Computed values

compound, space group, system, method, remark, result, measured
Al3As4In3P2, #8, under 1.5 GPa pressure, GW (G0W0 from r2SCAN), -, calculated energy band gap 1.84 eV, -
MgCu2TiS4, I-4, -, GGA-PBEsol, -, calculated E_g^dir 1.293 eV, -
Ag2MnSiSe4, I-4, on the lattice of Na2MnSiSe4, r2SCANh, -, calculated energy band gap 1.50 eV, -
CuF6V, #148, -, PET-MAD-S 1.6+D3(BJ) (machine-learned potential), -, average volume per atom 11.6 A^3/atom, -
Co3Ge2Se2, #166, -, MACE-MPA-0 (machine-learned potential), -, isotropic shear modulus μ (Hill approximation) 50.00 GPa; Young's modulus E in the Hill approximation 129.4 GPa; elastic stiffness constant C11 176.8 GPa; elastic stiffness constant C12 71.62 GPa; elastic stiffness constant C13 80.75 GPa; elastic stiffness constant C33 129.2 GPa, -
WAu4, R-3m, -, EAM (force field), -, compression modulus 166 GPa, -
Cl6Ge2Pb, #12, "ε = -3% along [100], all other strain components zero", optB88-vdW, -, calculated E_g^dir 2.689 eV, -
Al4Co5NiTa2, #139, -, r²SCAN, -, calculated energy band gap 0.00 eV, -
D022 NbNi3, -, -, WC, -, density of states within about 0.2 eV of the Fermi energy 0.420 states/eV per atom; average band velocity magnitude at E_F 4.006 10⁵ m/s, -
Ti2Sn3S5Se5, Cm, +3% biaxial strain in the (001) plane, PET-OMat-S+D3(BJ) (machine-learned potential), -, energy relative to the unstrained structure 13.99 meV atom⁻¹; mean in-plane stress (negative in compression) 3.274 GPa, -
FeGe2LuZr, #12, -, HSE, -, average volume per atom 17.5 A^3/atom, -
GeOSe, #144, -, GLLB-SC, -, electron effective mass m* 0.40 m₀, -
Ag5GaAs, P4/mmm, -, r²SCAN, doubtful: two programs disagree under PBEsol, index of refraction at 193 nm 1.044; imaginary part of the refractive index at 193 nm 1.646, -
manganese, #194, under 5 GPa pressure, GGA-PBEsol, -, average volume per atom 10.3 A^3/atom, Mn (I-43m) at ambient pressure: volume 12.20 Å³/atom (diffraction)
BaHgCu2P2, P-3m1, -, r²SCAN, -, average volume per atom 19.7 A^3/atom, -
Cd2GaBiO6, R3, -, GW (G0W0 from r2SCAN), -, calculated energy band gap 1.29 eV, -
CoIn3Pd4, #10, under biaxial strain of +1.6% in the (001) plane, PET-OMat-S (machine-learned potential), -, average volume per atom 16.9 A^3/atom, -
chalcopyrite silver gallium telluride, -, -, PET-MAD-S 1.6 (machine-learned potential), -, elastic stiffness constant C44 22.41 GPa; ν_VRH 0.336; longitudinal wave velocity of the polycrystalline aggregate 3.403 km s⁻¹; isotropic aggregate V_S 1.692 km s⁻¹; Θ_D (elastic) 180.4 K, "longitudinal speed of sound 2.99 km/s, Debye temperature 212 K (chalcopyrite)"
Al10TiW, #149, under biaxial strain of +1% in the (0001) plane, r²SCAN, doubtful, largest on-site spin moment 0.762 μB; energy relative to the unstrained structure 2.512 meV atom⁻¹; mean in-plane stress (negative in compression) 2.513 GPa, -
In4Ti7, #166, +1% uniaxial deformation along [0001], MACE-MPA-0 (machine-learned potential), -, average volume per atom 19.4 A^3/atom, -
CdCo2GaIr2Ti2, #115, -, PET-OMat-S (machine-learned potential), -, elastic stiffness constant C44 98.59 GPa; ν_VRH 0.368; longitudinal wave velocity of the polycrystalline aggregate 4.803 km s⁻¹; isotropic aggregate V_S 2.194 km s⁻¹; Θ_D (elastic) 303.3 K, -
AgSn2InTe4, P2/m, "+3% biaxial strain in the (100) plane, other dimensions held", GGA-PBEsol, -, density of states within about 0.2 eV of the Fermi energy 0.400 states/eV per atom; energy relative to the unstrained structure 16.70 meV atom⁻¹; mean in-plane stress (negative in compression) 3.115 GPa, -
CdPb4STe6Zn2, #8, -, r²SCAN, -, volumetric mass density 6.758 g/cc; mean distance to the closest neighbouring atom 2.755 angstrom; a 18.36 angstrom; cell length b 4.442 angstrom; lattice parameter c 11.58 angstrom; conventional unit cell angle β 103.3 °, -
FeIr2Mo, #123, -1.2% uniaxial deformation along [001], r²SCAN, -, average volume per atom 13.4 A^3/atom, -
Ni2PtZr5, #115, -, HSE, doubtful: it includes the strain energy of another functional's geometry, formation energy from the elements -0.31 eV per atom, -
Nb3PtRu4, #139, -, GGA-PBEsol, -, elastic stiffness constant C33 321.4 GPa; elastic stiffness constant C44 122.8 GPa; ν_VRH 0.347; longitudinal wave velocity of the polycrystalline aggregate 5.630 km s⁻¹; isotropic aggregate V_S 2.723 km s⁻¹; Θ_D (elastic) 367.5 K, -
Zr4Rh4Sb3As, P-43m, -, HSE, -, formation energy from the elements -1.29 eV per atom, -
InTe2Ti, #123, -, SCAN, doubtful: it includes the strain energy of another functional's geometry, formation energy from the elements -0.40 eV per atom, -
F6Hg2Sn, #189, -, DFT-LDA, -, density of states within about 0.2 eV of the Fermi energy 0.119 states/eV per atom, -
hcp lutetium, -, "ε = +1.5% along [11-20], all other strain components zero", vdW-DF2, without LO-TO splitting, maximum zone-center phonon frequency (no LO-TO splitting) 115 cm⁻¹, -
MgO4Zn3, #6, +0.75% uniaxial deformation along [001], GGA-PBEsol, -, lowest ω_opt(Γ) (< 0 if imaginary) 89.35 cm⁻¹, -
Ni3AgSn2Sb, Cm, +1.5% biaxial strain in the (100) plane, GGA-PBEsol, -, average volume per atom 17.1 A^3/atom, -